First-principles data

Within r²SCAN+D3(BJ), Hf3Se5Te [R3] is found to have a formation energy of -1.5 eV/atom.
Experimentally, Au3In (Pmmn) has a volume of 17.98 Å³/atom (diffraction). the Au-In compound Au3In [P4/mmm] was studied in vdW-DF-cx, where its atomic volume equals 19 Å3/atom.